DFT results

Compound, Space group, Case, Theory, Remark, Result, experiment
cubic MoLiNa2F6, "Fm-3m, #225", -, HISS, without LO-TO splitting, highest optical phonon frequency at Γ 601 cm-1, -
tetragonal RbKH2F4, "I422, #97", at 4 GPa, OFR2, -, volume per atom 12.7 Å3/atom, -
orthorhombic Tl2Ba2O5, "Ima2, #46", "+2.4% biaxial strain in the (001) plane, other dimensions held", r2SCAN, -, strain energy 12.74 meV/atom; half-trace of the in-plane stress tensor (compression negative) 4.396 GPa, -
eta-Ti3N2, -, -, PET-OMat-S (machine-learned potential), -, Voigt–Reuss–Hill shear modulus 88.70 GPa; isotropic Young's modulus in the Voigt–Reuss–Hill (VRH) scheme 230.2 GPa; second-order elastic constant C11 365.4 GPa; second-order elastic constant C12 87.00 GPa; second-order elastic constant C13 116.0 GPa; second-order elastic constant C33 339.0 GPa, -
hexagonal NiTi6As2, "P-62m, #189", -, PBEsol+DMFT, -, largest persistent d-electron local moment in the paramagnet 0.177 μ_B; instantaneous d-shell moment (maximum over sites) 1.655 μ_B; effective mass enhancement 1.238, -
monoclinic Cd2PbRb2S4, "C2/m, #12", -, PBEsol, without LO-TO splitting, highest optical phonon frequency at Γ 292 cm-1, -
SnGe, C2/m, at 2 GPa, GFN1-xTB (tight binding), -, volume per atom 27.4 Å3/atom, -
monoclinic Sn3Ge2Si7, "Cm, #8", -, HSE06, -, computed minimum direct energy gap 0.471 eV, -
tetragonal CaSr4O5, "I4/m, #87", -, PBEsol, -, static k value 22.8, -
β-NaFeO2-type ZnGeN2, -, -, r2SCAN, -, length of lattice vector a 5.447 Å; lattice constant b 6.425 Å; cell parameter along the c axis 5.188 Å; volumetric mass density 6.074 g cm⁻³; average nearest-neighbor distance 1.898 Å; minimum first-shell coordination distance d_min of Ge 1.852 Å, "a = 5.467, b = 6.446, c = 5.191 Å (powder XRD, on the paper's own axes)"
tetragonal In4YP5, "I-4m2, #119", -, PBEsol, doubtful: two programs disagree under PBEsol, formation energy from the elements -0.34 eV atom⁻¹, -
tetragonal HgNi2FeN, "P4/mmm, #123", on the lattice of FeNi2ZnN, r2SCAN, without LO-TO splitting, highest optical phonon frequency at Γ 696 cm-1, -